DFT results

BaTe$_{5}$Yb$_{4}$ [No. 166]; r2SCAN+rVV10; calculated band gap 0.00 eV
CdO$_{4}$Zn$_{3}$ [No. 31]; an optimally tuned hybrid with spin-orbit coupling; calculated band gap 2.45 eV; vs experiment: CdO4Zn3 (alloy, P63mc): band gap 2.46 eV (film, near-band-edge luminescence)
BaSi$_{4}$Sr [No. 62]; HSEsol; calculated band gap 1.11 eV
SrCa(CO3)2 [Pmc21]; HSE06; calculated band gap 6.79 eV
F$_{5}$KMo$_{2}$O$_{4}$ [No. 5]; HSE06+D3; calculated band gap 5.82 eV
AlCu$_{2}$InTe$_{4}$ [No. 82]; DD-RSH-CAM with spin-orbit coupling; calculated band gap 1.65 eV
Al$_{6}$As$_{8}$MgSi [No. 113]; HSE06; calculated band gap 2.03 eV
stibnite-type BiSbSe$_{3}$; HSE06; calculated band gap 1.17 eV
Zr3TeO8 [Pca21]; G0W0 with spin-orbit coupling; calculated band gap 4.42 eV
Hg$_{8}$Mg$_{2}$S$_{9}$Se [No. 81]; DD-RSH-CAM with spin-orbit coupling; calculated band gap 1.34 eV
O$_{9}$Rb$_{2}$Si$_{4}$ [No. 176]; HSE06; calculated band gap 6.74 eV
Ga$_{3}$Na$_{3}$O$_{12}$Te$_{2}$ [No. 230]; HSE06; calculated band gap 4.00 eV